Computed values

formula  space group  expt.  functional  result
monoclinic germanium (Ge)  C2/m  Ge (α, Fd-3m): density = 5.32 g/cm³  DFT-r2SCAN  mass density 5.070 g/cm^3; mean distance to the closest neighbouring atom 2.440 Å; lattice constant a 14.43 Å; unit-cell parameter b 4.020 Å; unit-cell parameter c 6.608 Å; interaxial angle β in the conventional cell 96.83 degrees
tetragonal SrAg₂Al₂  P4/nmm  -  DFT-r2SCAN  mass density 5.398 g/cm^3; mean distance to the closest neighbouring atom 2.800 Å; lattice constant a 4.448 Å; unit-cell parameter c 11.11 Å; average distance from the Al site to its first coordination shell 2.654 Å
hexagonal iron diboride (FeB₂)  P6/mmm  a = 3.045, c = 3.035 Å (diffraction)  DFT-PBEsol  mass density 6.030 g/cm^3; mean distance to the closest neighbouring atom 1.902 Å; lattice constant a 3.032 Å; unit-cell parameter c 2.678 Å; average nearest-neighbor distance at the 12-coordinate Fe site 2.204 Å
triclinic C₆H₁₂Bi₂O₈  P1̄  -  HSE06+D3  mass density 3.124 g/cm^3; mean distance to the closest neighbouring atom 1.195 Å; lattice constant a 5.016 Å; unit-cell parameter b 7.136 Å; unit-cell parameter c 10.42 Å; average distance from the Bi site to its first coordination shell 1.790 Å